First-principles data

According to rigid-ion Morse (force field), TiZrBa2O6 (#99) (-3% (001) biaxial strain) (remark: doubtful) has a volume of 13.2 A^3/atom.
At the r²SCAN level, Ta2PAsO10 (#6) (external pressure of 10 GPa) shows a volume of 11.5 A^3/atom.
Measurements on unstrained SiO2 (P3121) find a volume of 12.58 Å³/atom (diffraction). At the non-SCC DFTB (tight binding) level, SiO2 (I-4) (-0.75% biaxial strain in the (110) plane) shows a volume of 14.7 A^3/atom.
According to MACE-MPA-0 (machine-learned potential), Ti2La3N3O4 (#119) (-1% [110] uniaxial strain) has a volume of 13.4 A^3/atom.
At the MACE-MPA-0 (machine-learned potential) level, MoRuCN (#187) (external pressure of 6 GPa) shows a volume of 9.8 A^3/atom.
Measurements on TaAgO3 (R3c) find a volume of 12.10 Å³/atom (diffraction). According to r²SCAN, cubic perovskite TaAgO3 has a volume of 12.4 A^3/atom.
At the r²SCAN level, Ni2PdCoSi8 (#8) shows a volume of 13.5 A^3/atom.
At the DFT-LDA level, NiPtSe2 (#160) shows a volume of 17.2 A^3/atom.